compound  symmetry  theory  vibrationally corrected equilibrium volume at 300 K (machine learning interatomic potential) [A^3/atom]  expt.
Mn2MoB  Cmcm  a learned potential, at 300 K with vibrations, on a structure that the potential relaxed and DFT didn't  10.66  -
MoScB4  Pbam  a learned potential, at 300 K with vibrations, on a structure that the potential relaxed and DFT didn't  9.85  -
OsZr11Sb4  I422  a learned potential, at 300 K with vibrations, on a structure that the potential relaxed and DFT didn't  21.75  -
Cu2S  Fm-3m  a learned potential, at 300 K with vibrations, on a structure that the potential relaxed and DFT didn't  14.55  Cu2S (P43212): volume 15.02 Å³/atom (diffraction)
VAlB4  Immm  a learned potential, at 300 K with vibrations, on a structure that the potential relaxed and DFT didn't  8.20  -
Nb2Zr3Ge3B  P6_3/mcm  a learned potential, at 300 K with vibrations, on a structure that the potential relaxed and DFT didn't  16.65  -
rhombohedral AlPrO3  -  a learned potential, at 300 K with vibrations, on a structure that the potential relaxed and DFT didn't  10.61  volume 10.78 Å³/atom (diffraction)
Ga4Ni3  Cmmm  a learned potential, at 300 K with vibrations, on a structure that the potential relaxed and DFT didn't  13.37  Ga4Ni3 (Ia-3d): volume 13.27 Å³/atom (diffraction)